DFT results

HSE06 run on Li2MgZrO4 (I-4m2) finished: calculated minimum direct band gap = 4.93 eV, calculated SOC-corrected band gap = 4.71 eV
r2SCAN+U run on As2 Ca1 Co1 O7 (P21/c, monoclinic) finished: calculated minimum direct band gap = 3.14 eV
HSE06 run on Ga2 P4 Si1 Zn1 (I-42m, tetragonal) finished: calculated minimum direct band gap = 2.17 eV, calculated SOC-corrected band gap = 2.15 eV, theoretical density = 3.75 g/cc, signed distance to the hull of all other phases (positive above) = 2 meV per atom
HSE06 run on Ga4As2O9 (Pmna) finished: calculated minimum direct band gap = 4.19 eV, calculated SOC-corrected band gap = 4.19 eV
HSE06 run on Al1 Ca1 O4 Y1 (Cmc21, orthorhombic) finished: calculated minimum direct band gap = 5.62 eV, calculated SOC-corrected band gap = 5.62 eV, theoretical density = 4.65 g/cc, signed distance to the hull of all other phases (positive above) = 36 meV per atom
HSE06 run on O7 Pb1 W1 Y2 (Cmcm, orthorhombic) finished: calculated minimum direct band gap = 1.83 eV
HSE06 run on Gd1 Li3 N2 (Ia-3, cubic) finished: calculated minimum direct band gap = 3.28 eV, calculated SOC-corrected band gap = 3.02 eV
HSE06 run on Ag1 Al2 Cu1 Te4 (I-4, tetragonal) finished: calculated minimum direct band gap = 2.13 eV, calculated SOC-corrected band gap = 1.91 eV
HSE06 run on Li2 Mg3 O6 Zr1 (C2/m, monoclinic) finished: calculated minimum direct band gap = 6.25 eV, calculated SOC-corrected band gap = 6.04 eV, theoretical density = 3.96 g/cc, signed distance to the hull of all other phases (positive above) = 14 meV per atom
HSE06 run on Ga1 I3 (Cmc21, orthorhombic) finished: calculated minimum direct band gap = 3.36 eV, calculated SOC-corrected band gap = 2.92 eV
HSE06 run on BaHfGe3O9 (P321) finished: calculated minimum direct band gap = 3.77 eV, calculated SOC-corrected band gap = 3.71 eV
r²SCAN run on Be2 N2 Sr1 (I4/mcm, tetragonal) finished: calculated minimum direct band gap = 2.45 eV, calculated SOC-corrected band gap = 2.33 eV
HSE06 run on SrLa2O4 (R-3m) finished: calculated minimum direct band gap = 5.40 eV
HSE06 run on Al5 Cu1 O9 (P-3, trigonal) finished: calculated minimum direct band gap = 3.02 eV, theoretical density = 4.40 g/cc, signed distance to the hull of all other phases (positive above) = 63 meV per atom
HSE06 run on tetragonal GeS2 (I-42d, tetragonal) finished: calculated minimum direct band gap = 3.83 eV, calculated SOC-corrected band gap = 3.57 eV; vs observed: GeS2 (phase not stated): band gap 3.4 eV
HSE06 run on Er1 Rb1 Se3 Zn1 (Cmcm, orthorhombic) (remark: 4f levels left out) finished: calculated minimum direct band gap = 3.10 eV, calculated SOC-corrected band gap = 2.96 eV
HSE06 run on Al2 Hf2 N5 Rb1 (P-3m1, trigonal) finished: calculated minimum direct band gap = 2.63 eV
HSE06 run on Ga2 S3 (P-3m1, trigonal) finished: calculated minimum direct band gap = 2.80 eV; vs observed: Ga2 S3 (Cc): band gap 3.2 eV
HSE06 run on NaY6Zr2N9 (P-6m2) finished: calculated minimum direct band gap = 1.87 eV
HSE06 run on Mo1 O6 Sc2 (P42/mnm, tetragonal) finished: calculated minimum direct band gap = 3.08 eV, calculated SOC-corrected band gap = 3.06 eV
HSE06 run on Cd4 Hg1 Te5 (R3m, rhombohedral) finished: calculated minimum direct band gap = 1.03 eV; vs observed: Cd4 Hg1 Te5 (alloy, F-43m): band gap 1.05 eV (300 K, optical transmission)
HSE06 run on As2 Ca2 Cd2 Se1 (R-3m, rhombohedral) finished: calculated minimum direct band gap = 1.69 eV
HSE06 run on Hf1 Lu7 O48 Sb1 W11 (P1, triclinic) finished: calculated minimum direct band gap = 5.65 eV, calculated SOC-corrected band gap = 5.58 eV
r2SCANh run on V5O9 (P-1) finished: calculated minimum direct band gap = 1.31 eV, theoretical density = 4.27 g/cc, signed distance to the hull of all other phases (positive above) = 90 meV per atom; vs observed: band gap 0.2 eV
HSE06 run on PbHfN2 (P-3m1) finished: calculated minimum direct band gap = 0.90 eV
HSE06+D3 run on Br3 Cs1 Ge1 (Cmc21, orthorhombic) finished: calculated minimum direct band gap = 1.40 eV, calculated SOC-corrected band gap = 1.31 eV, theoretical density = 4.33 g/cc, signed distance to the hull of all other phases (positive above) = -26 meV per atom
HSE06 run on Ag1 Ga1 Mg2 Se4 (Pmn21, orthorhombic) finished: calculated minimum direct band gap = 2.60 eV, calculated SOC-corrected band gap = 2.51 eV
r2SCAN+U run on Mn1 O2 (Pnma, orthorhombic) finished: calculated minimum direct band gap = 1.96 eV; vs observed: Mn1 O2 (β, P42/mnm): band gap 0.26 eV
HSE06 run on YScS3 (Pnma) finished: calculated minimum direct band gap = 2.95 eV, calculated SOC-corrected band gap = 2.75 eV
r2SCAN+U run on Ce9 Cu2 O20 (I41/a, tetragonal) finished: calculated minimum direct band gap = 1.46 eV
r²SCAN run on BeZnGa2As2Te2 (P2221) finished: calculated minimum direct band gap = 1.51 eV
HSE06 run on TiTeO5 (P21/c) finished: calculated minimum direct band gap = 3.79 eV, calculated SOC-corrected band gap = 3.65 eV